{"formula": "Ge1 Li1 O4 P1", "sg": "I-4", "xc": "PET-MAD-S 1.6 (machine-learned potential)", "remark": "without LO-TO splitting", "highest optical phonon frequency at Γ [cm^-1]": 965}
{"formula": "Ag1 Ga2 Ti1", "sg": "P3m1", "xc": "DFT-PBEsol", "remark": "without LO-TO splitting", "highest optical phonon frequency at Γ [cm^-1]": 245}
{"formula": "AlB2-type scandium diboride", "sg": "P6/mmm", "case": "external pressure of 3 GPa", "xc": "DFT-PBEsol", "remark": "without LO-TO splitting", "highest optical phonon frequency at Γ [cm^-1]": 778}
{"formula": "rock-salt TaC", "sg": "Fm-3m", "case": "at 5 GPa", "xc": "DFT-PBE", "remark": "without LO-TO splitting", "highest optical phonon frequency at Γ [cm^-1]": 562}
{"formula": "LiNbO3-type lithium metatantalate", "xc": "PET-OMAD-S (machine-learned potential)", "remark": "without LO-TO splitting", "highest optical phonon frequency at Γ [cm^-1]": 891}
{"formula": "Nb1 Ru2 Ti1", "sg": "P4/mmm", "xc": "DFT-PBEsol", "remark": "without LO-TO splitting", "highest optical phonon frequency at Γ [cm^-1]": 297}
{"formula": "B2 MgAu", "sg": "Pm-3m", "xc": "DFT-PBE", "remark": "without LO-TO splitting", "highest optical phonon frequency at Γ [cm^-1]": 202}
{"formula": "aurostibite (gold diantimonide)", "case": "external pressure of 8 GPa", "xc": "PET-OMAD-S (machine-learned potential)", "remark": "without LO-TO splitting", "highest optical phonon frequency at Γ [cm^-1]": 190}
{"formula": "WMoGe2Si2", "sg": "P4mm", "xc": "MACE-MPA-0 (machine-learned potential)", "remark": "without LO-TO splitting", "highest optical phonon frequency at Γ [cm^-1]": 316}
{"formula": "NaAs3", "sg": "R-3m", "xc": "DFT (LDA)", "remark": "without LO-TO splitting", "highest optical phonon frequency at Γ [cm^-1]": 333}
{"formula": "cubic perovskite barium lithium fluoride", "xc": "DFT-PBEsol", "remark": "without LO-TO splitting", "highest optical phonon frequency at Γ [cm^-1]": 381}
{"formula": "zinc-blende GaP", "sg": "F-43m", "xc": "DFT (LDA)", "remark": "without LO-TO splitting", "highest optical phonon frequency at Γ [cm^-1]": 365, "experimental value": "highest zone-centre phonon = 367 cm⁻¹ (zinc blende, Raman spectroscopy)"}
{"formula": "Os", "sg": "P63/mmc", "xc": "DFT-PBEsol", "remark": "without LO-TO splitting", "highest optical phonon frequency at Γ [cm^-1]": 222}
{"formula": "nickeline (NiAs)", "sg": "P63/mmc", "case": "at 8 GPa", "xc": "DFT-PBEsol", "remark": "without LO-TO splitting", "highest optical phonon frequency at Γ [cm^-1]": 326}
{"formula": "C2 N1 Ta1 Ti2", "sg": "P-3m1", "xc": "DFT-PBEsol", "remark": "without LO-TO splitting", "highest optical phonon frequency at Γ [cm^-1]": 671}
{"formula": "elpasolite caesium silver bismuth bromide", "case": "external pressure of 1.5 GPa", "xc": "DFT-PBEsol", "remark": "without LO-TO splitting", "highest optical phonon frequency at Γ [cm^-1]": 192, "experimental value": "Cs2AgBiBr6 (Fm-3m) at ambient pressure: highest zone-centre phonon = 175 cm⁻¹ (single crystal, Raman spectroscopy at 532 nm)"}
{"formula": "HfWAlC", "sg": "P-6m2", "xc": "PET-OMAD-S (machine-learned potential)", "remark": "without LO-TO splitting", "highest optical phonon frequency at Γ [cm^-1]": 656}
{"formula": "Al1 B1 P1 Sb1", "sg": "P3m1", "case": "external pressure of 3 GPa", "xc": "DFT-PBEsol", "remark": "without LO-TO splitting", "highest optical phonon frequency at Γ [cm^-1]": 683}
{"formula": "HfTi2N3", "sg": "I4/mmm", "xc": "DFT-r2SCAN", "remark": "without LO-TO splitting", "highest optical phonon frequency at Γ [cm^-1]": 616}
{"formula": "K1 Se3 Ta1", "sg": "Pm-3m", "xc": "DFT-PBEsol", "remark": "without LO-TO splitting", "highest optical phonon frequency at Γ [cm^-1]": 223}
{"formula": "ScAlAs2", "sg": "P-4m2", "xc": "DFT-r2SCAN", "remark": "without LO-TO splitting", "highest optical phonon frequency at Γ [cm^-1]": 341}
{"formula": "CdCl2-type cadmium dibromide", "xc": "PBE+D3(BJ)", "remark": "without LO-TO splitting", "highest optical phonon frequency at Γ [cm^-1]": 160}
{"formula": "hexagonal close-packed rhenium", "case": "biaxial ε_∥ = -2.4%, (0001) plane", "xc": "DFT-r2SCAN", "remark": "without LO-TO splitting", "highest optical phonon frequency at Γ [cm^-1]": 131}
{"formula": "Al1 C1 N1 W1", "sg": "P3m1", "xc": "DFT-PBEsol", "remark": "without LO-TO splitting", "highest optical phonon frequency at Γ [cm^-1]": 760}